Calculated properties

Calculations on PtNiAl2 in I-4m2 with DFT (PBEsol) yield a resistivity ρ at 300 K of 10.6 μΩ-cm.
With hybrid DFT (HSE06), we obtain for RuCoAl in Cmcm a longitudinal wave velocity of the polycrystalline aggregate of 6.290 km/s, a polycrystalline transverse sound velocity of 3.535 km/s and a θD from the mean sound velocity of 495.1 K.
With DFT (PBEsol), we obtain for Ca2AgGaTe4 in I-42m a lowest zone-centre optic mode frequency (negative when imaginary) of 25.68 cm⁻¹.
With hybrid DFT (HSE06), we obtain for AlAsO4 in I-4 (under biaxial strain of +3% in the (001) plane) a theoretical band-gap energy of 6.41 eV.
Calculations on Ba4Te3O in Pm-3m with r²SCAN+D3(BJ) yield a lowest zone-centre optic mode frequency (negative when imaginary) of -158.9 cm⁻¹ and a Δn (ne − no) of 0.000.
Calculations on CsKSbF6 in P3m1 with hybrid DFT (HSE06) (remark: without LO-TO splitting) yield a top zone-centre optical mode of 505 cm⁻¹.
With hybrid DFT (HSE06), we obtain for CuIn4Sb in C2/m a theoretical band-gap energy of 0.00 eV.
Calculations on NbPt2Cu in Pmmm (on the lattice of WPt2Cu) with optB88-vdW yield an average DOS within approximately ±0.2 eV of the Fermi level of 0.551 states/eV per atom and a Fermi velocity averaged over the Fermi surface of 5.542 10⁵ m/s.
Calculations on ordered Sn0.3Ge0.1Si0.6 in R3m (+3.38% shear deformation between [0001] and [11-20]) with PET-MAD-S 1.6+D3(BJ) (machine-learned potential) (remark: without LO-TO splitting) yield a top zone-centre optical mode of 468 cm⁻¹.
Calculations on Ta3Ir2In3 in P-62m with SevenNet-l3i5 (machine-learned potential) (remark: doubtful: it relaxed to a cell whose proportions differ from the given one's by over 8%) yield a second-order elastic constant C44 of 41.91 GPa, an isotropic Poisson ratio (VRH) of 0.401, a longitudinal wave velocity of the polycrystalline aggregate of 3.636 km/s, a polycrystalline transverse sound velocity of 1.476 km/s and a θD from the mean sound velocity of 187.7 K.
With MACE-MPA-0+D3(BJ) (machine-learned potential), we obtain for YGaSe3 in P3m1 (remark: without LO-TO splitting) a top zone-centre optical mode of 281 cm⁻¹.
With mTASK, we obtain for SnSbO2I in I4mm a hole effective mass (harmonic mean over directions) of 0.819 m_0.
With CAM-B3LYP, we obtain for 3C-SiC ((111) in-plane biaxial strain of +1%, no out-of-plane cell relaxation) a theoretical band-gap energy of 5.42 eV. When unstrained SiC (3C, F-43m) is measured, the band gap is 2.4 eV (300 K).
With DD-RSH-CAM+SOC, we obtain for SrCa2SSe2 in Immm ((001) in-plane biaxial strain of -3.6%, no out-of-plane cell relaxation) a theoretical band-gap energy of 3.23 eV.
With DFT (PBEsol), we obtain for Mg4Ag5PdSn2 in Cm a ΔHf of -0.27 eV/atom.
With DFT (LDA), we obtain for FeSeS in Pmn21 (+1.5% shear deformation between [010] and [001]) a theoretical direct gap Eg,dir of 0.857 eV.
With PET-OMAD-S+D3(BJ) (machine-learned potential), we obtain for BiAlTe3 in P21/m a ΔHf of -0.13 eV/atom.
Calculations on CuTi2As3 in P-4m2 with hybrid DFT (HSE06) (remark: without LO-TO splitting) yield a top zone-centre optical mode of 297 cm⁻¹.
Calculations on ZnSiN2 in I-42d with GLLB-SC yield a hole effective mass (harmonic mean over directions) of 1.370 m_0.
With hybrid DFT (HSE06), we obtain for AsSe in R-3m an average DOS within approximately ±0.4 eV of the Fermi level of 0.589 states/eV per atom.
With MACE-MPA-0 (machine-learned potential), we obtain for CaAuIn2 in Cmcm a mean atomic volume of 24.5 Å3/atom. Experiment gives it a volume of 23.29 Å³/atom (diffraction).
With DFT (PBEsol), we obtain for Pd2CuAl in I4/mmm a ΔHf of -0.65 eV/atom.
With DFT (PBEsol), we obtain for Mg2V2O7 in P-1 (+1.6% uniaxial strain along [100]) a lowest zone-centre optic mode frequency (negative when imaginary) of 63.75 cm⁻¹, a one-third of the trace of the high-frequency dielectric tensor of 4.060 and a directionally averaged long-wavelength refractive index of 2.015.
With DFT (r2SCAN), we obtain for Mg4Bi2AsPO12 in Amm2 (at 6 GPa) (remark: without LO-TO splitting) a top zone-centre optical mode of 1138 cm⁻¹.